{"compound": "alpha-quartz SiO2", "system": "(0001) surface, 5.5 Å thick layer", "measured": "SiO2 (amorphous): ionisation energy 9.4 eV", "method": "DFT-r2SCAN", "ionization potential (IP) [eV]": 8.63}
{"compound": "Pt-Co-Al compound PtCoAl", "space_group": "I4mm, #107", "method": "DFT (LDA)", "magnetic moment [μB/atom]": 0.00}
{"compound": "SnSiTe", "space_group": "P4/nmm, #129", "system": "2D sheet, 1 ML", "method": "rVV10", "vacuum work function [eV]": 5.12}
{"compound": "beta-MoSi2", "space_group": "P6222", "system": "(0001) surface, 4.4 Å film", "method": "vdW-DF-C09", "remark": "doubtful: it includes the strain energy of another functional's geometry", "specific surface energy [J m-2]": 2.60}
{"compound": "WSSe", "space_group": "P-3m1, #164", "system": "neutral S vacancy (VS), 24-site supercell", "measured": "WSSe (P3m1): optical gap 1.9 eV (film, 1 layer, 0 K, photoluminescence)", "method": "GFN1-xTB (tight binding)", "calculated maximum gap around the Fermi energy [eV]": 0.212, "calculated energy of the lowest unoccupied state relative to the highest occupied state [eV]": 0.212}
{"compound": "Pb2SbAs3O12", "space_group": "P312, #149", "method": "DFT-r2SCAN", "directionally averaged hole effective mass (harmonic mean) [m_0]": 0.634}
{"compound": "Ru-Co-Ni-Al compound Ru2CoNiAl4", "space_group": "R-3m, #166", "system": "neutral Co on the Al site (CoAl) (14-fold site), 32-atom cell, μi = μi(pure element)", "method": "DFT-PBEsol", "formation energy E_f [eV]": 2.31}
{"compound": "ordered Ga0.5Al0.5As", "space_group": "Cm, #8", "system": "(010) surface, 6.0 Å thick layer", "method": "DFT (LDA)", "calculated smallest valence-to-conduction band gap at the same k-point [eV]": 0.396}
{"compound": "MgGeN2", "space_group": "P3m1, #156", "system": "(11-20) surface, 6.4 Å thick layer", "method": "revPBE+D3(BJ)", "remark": "doubtful: it includes the strain energy of another functional's geometry", "specific surface energy [J m-2]": 1.70}
{"compound": "wurtzite MgTe", "space_group": "P6_3mc, #186", "system": "P substituting for Te (PTe), 5.56% P doping, -0.75% biaxial strain in the (0001) plane", "method": "DFT-PBE", "unit cell dimension a [Å]": 4.572, "length of lattice vector c [Å]": 7.472, "mean distance between the dopant and its 4 nearest neighbours [Å]": 2.508, "relative change in mean atomic volume [%]": -0.990}
{"compound": "TiGeO4", "space_group": "I4_1/a, #88", "method": "DFT (LDA)", "remark": "doubtful: it includes the strain energy of another functional's geometry", "formation energy per atom [eV atom⁻¹]": -2.68}
{"compound": "CoNiGeSi", "space_group": "Pmn2_1, #31", "system": "(010) surface, 5.3 Å thick layer", "method": "MACE-MPA-0 (machine-learned potential)", "specific surface energy [J m-2]": 1.63}
{"compound": "MgZnO2", "space_group": "R-3m", "system": "neutral Mg-on-Zn antisite, under +2.4% of biaxial strain in the (0001) plane ({111} on the underlying cubic axes), 28-atom cell", "measured": "Mg0.5Zn0.5O (alloy): band gap 4.5 eV (film, metastable solid solution)", "method": "PBE0", "calculated maximum gap around the Fermi energy [eV]": 5.078, "calculated energy of the lowest unoccupied state relative to the highest occupied state [eV]": 5.078}
{"compound": "ordered Cd0.5Zn0.5O", "space_group": "P3m1, #156", "system": "Cu substituting for Zn (CuZn), 1 in every 9 substituted", "method": "HSE06+D4", "calculated maximum gap around the Fermi energy [eV]": 1.424, "calculated energy of the lowest unoccupied state relative to the highest occupied state [eV]": 1.424, "M_tot per cell [μ_B]": 1, "largest atomic spin magnetic moment [μ_B]": 0.747}
{"compound": "ordered BiSbSe0.5S2.5", "system": "2D sheet", "method": "PBE0@PBE", "calculated VBM–CBM gap [eV]": 1.91}
{"compound": "tantalum niobium carbide (Ta2NbC3)", "space_group": "C2/m, #12", "system": "(100) surface, 20.0 Å thick layer", "method": "PW91", "density of states N(E) averaged over approximately EF ± 0.2 eV [states/eV per atom]": 0.271}
{"compound": "silver antimonide (Ag3Sb)", "space_group": "Pmmn, #59", "system": "(100) surface, 7.4 Å thick layer", "method": "r2SCAN+D4", "density of states N(E) averaged over approximately EF ± 0.2 eV [states/eV per atom]": 0.257}
{"compound": "ordered W0.75Mo0.25Si2", "space_group": "Cmmm, #65", "system": "(010) surface, 3.9 Å thick layer", "method": "DFT-PBE", "density of states N(E) averaged over approximately EF ± 0.2 eV [states/eV per atom]": 1.122}
{"compound": "defect stannite ZnIn2Se4", "space_group": "I-42m, #121", "method": "rSCAN", "remark": "doubtful: it includes the strain energy of another functional's geometry", "formation energy per atom [eV atom⁻¹]": -0.75}
{"compound": "ordered GaTe0.75Se0.25", "space_group": "P-3m1, #164", "system": "Bi substituting for Te (BiTe) (site 3 of 3), 1 in every 18 substituted", "method": "r2SCAN+D3(BJ)", "unit cell dimension a [Å]": 4.008, "length of lattice vector c [Å]": 33.12, "mean distance between the dopant and its 3 nearest neighbours [Å]": 2.672, "relative change in mean atomic volume [%]": -0.515}
{"compound": "Sr-Ag-Hg compound SrAg2Hg", "space_group": "Cmcm, #63", "system": "(001) surface, 7.5 Å thick layer", "method": "RPBE", "vacuum work function [eV]": 2.90}
{"compound": "δ-TiH2", "space_group": "Fm-3m", "measured": "formation enthalpy -144 kJ/mol (cubic, 298 K)", "method": "MACE-MPA-0 (machine-learned potential)", "formation energy per atom [eV atom⁻¹]": -0.57}
{"compound": "In2GaSn3", "space_group": "I-4m2", "method": "DFT-PBE", "mass per unit volume [g/cc]": 6.738, "average nearest-neighbour interatomic distance [Å]": 2.997, "unit cell dimension a [Å]": 5.816, "length of lattice vector c [Å]": 9.554, "average distance d_avg from Ga to the 6 nearest atoms [Å]": 3.037, "average distance d_avg from In to the 6 nearest atoms [Å]": 3.090}
{"compound": "silver gallium sulfide (AgGaS2)", "system": "film, in (110) orientation,, ~8 Å thick, indexed on the ordered crystal's axes", "method": "DFT-HSE06", "calculated VBM–CBM gap [eV]": 2.76}